Simulation summary

DFT-PBEsol run on wolframite-type magnesium molybdate (space group P2/c, no. 13), (0 0 1) facet, 9.8 Å thick film finished: E_vac − E_VBM = 7.93 eV
hybrid DFT (HSE06) run on hexagonal Rb2KAs (space group P63/mmc, no. 194), (11-20) facet, 14.6 Å thick film finished: E_vac − E_VBM = 2.61 eV
HISS run on tetragonal AuGaSe2 (space group I-42m, no. 121), (1 0 1) facet, 5.1 Å thick film finished: E_vac − E_VBM = 6.75 eV
hybrid DFT (HSE06) run on YbF3 (ytterbium fluoride), (010)-oriented slab, t ≈ 10 Å, outermost F atoms replaced with Br (remark: doubtful: the result may owe much to the strain of another method's geometry; 4f levels left out) finished: E_vac − E_VBM = 5.93 eV
HISS run on CaS2O6, point defect Sc_Ca in a sheet, site fraction 1/4 finished: E_vac − E_VBM = 4.58 eV
WC run on AlSe (aluminum monoselenide), isolated sheet finished: E_vac − E_VBM = 5.29 eV
DFT (r2SCAN) run on rhombohedral CsLiTlBi (space group R3m, no. 160), (11-20) facet, 7.3 Å thick film finished: E_vac − E_VBM = 3.17 eV
hybrid DFT (HSE06) run on orthorhombic Ag2CdSiSe2Te2 (space group Fmm2, no. 42), (1 1 0) facet, 12.1 Å thick film (remark: doubtful: the cells may differ in a second way, such as a distortion that only some of them made, so their differences needn't come from the stated change) finished: E_vac − E_VBM = 6.01 eV
TASK run on GaAlS3 (space group Cmc21), sheet, 1 layer finished: E_vac − E_VBM = 7.14 eV
DFT (r2SCAN) run on tetragonal CdSnSb2 (space group I-42d, no. 122), (1 1 0) facet, 4.6 Å thick film finished: E_vac − E_VBM = 5.14 eV
N12-SX run on rhombohedral ZrBrCl (space group R3m, no. 160), isolated sheet, 4L (remark: doubtful) finished: E_vac − E_VBM = 4.19 eV
DFT (r2SCAN) run on rhombohedral Li2YO6I (space group R-3, no. 148), (11-20) facet, 7.7 Å thick film finished: E_vac − E_VBM = 6.53 eV
DFT-PBEsol run on orthorhombic SrSnS2 (space group Pmn21, no. 31), (1 0 0) facet, 10.4 Å thick film finished: E_vac − E_VBM = 3.85 eV
HSE12s run on monoclinic Cs2TlAs (space group P21/m, no. 11), (0 1 0) facet, 9.9 Å thick film finished: E_vac − E_VBM = 2.52 eV
PBEsol+D3 run on orthorhombic Al5P2AsSb2 (space group Imm2, no. 44), (1 0 0) facet, 8.2 Å thick film finished: E_vac − E_VBM = 5.15 eV
r2SCAN+D4 run on monoclinic Al2Te5 (space group C2/m, no. 12), isolated sheet, 3L finished: E_vac − E_VBM = 4.99 eV
WC run on YScIn2N4 (space group I-4m2), (100) surface, 11.8 Å film finished: E_vac − E_VBM = 3.85 eV
mBEEF run on monoclinic LiSO3F (lithium fluorosulfonate) (space group C2/m, no. 12), isolated sheet, 2L finished: E_vac − E_VBM = 8.71 eV
N12-SX run on hexagonal Ba3IrC3N3 (space group P63/m, no. 176), (0001) facet, 11.4 Å thick film finished: E_vac − E_VBM = 1.90 eV
DFT-PBEsol run on NaO (space group P63/mmc), (11-20) surface, 3.7 Å film finished: E_vac − E_VBM = 2.30 eV
hybrid DFT (HSE06) run on triclinic InAlSe2 (space group P-1, no. 2), (0 1 0) facet, 20.2 Å thick film finished: E_vac − E_VBM = 5.28 eV
r2SCAN+D4 run on fluorite ceria, (1 1 0) facet, 9.5 Å thick film finished: E_vac − E_VBM = 5.01 eV; vs experiment: CeO2 (Fm-3m): ionisation energy 7.7 eV (film, (111) face, photoelectron spectroscopy)
DFT-PBEsol run on cubic Rb3RhH6 (space group Fm-3m, no. 225), (1 1 0) facet, 9.1 Å thick film finished: E_vac − E_VBM = 3.77 eV
DFT (r2SCAN) run on hexagonal Ba2AuCuAs2 (space group P-6m2, no. 187), (11-20) facet, 4.4 Å thick film finished: E_vac − E_VBM = 3.09 eV